Within PW91, CuAl2-type CuIn2 [No. 140] is found to have a DOS within ~0.2 eV of EF of 0.363 states/eV per atom.
Within PBE, hexagonal hafnium diboride (-2.4% [0001] uniaxial strain) is found to have an atomic volume of 9.8 Å3/atom. As measured, unstrained HfB2 (P6/mmm) has a volume of 9.90 Å³/atom (diffraction).
Within revPBE+D3(BJ), trigonal CaAlSiH [No. 156] ((0001) biaxial strain, ε = -1%) is found to have a mh* (harmonic average over directions) of 0.264 mₑ, a strain energy per atom of 2.049 meV/atom and an average in-plane normal stress (+ tensile, − compressive) of -2.055 GPa.
Within PBEsol, trigonal InAlPAs [No. 156] ((0001) biaxial strain, ε = +1.2%) is found to have a wavenumber of the lowest-lying optical phonon at the Brillouin zone centre (negative if imaginary) of 59.34 cm-1, a lattice thermal conductivity at 300 K, averaged over x, y and z of 29.71 W/(m·K), a basal-plane (⊥ c) lattice thermal conductivity at T = 300 K of 31.84 W/(m·K), a κL,c(300 K) of 25.44 W/(m·K) and an orientation-averaged phonon thermal conductivity at 300 K for isotopically pure material of 29.79 W/(m·K).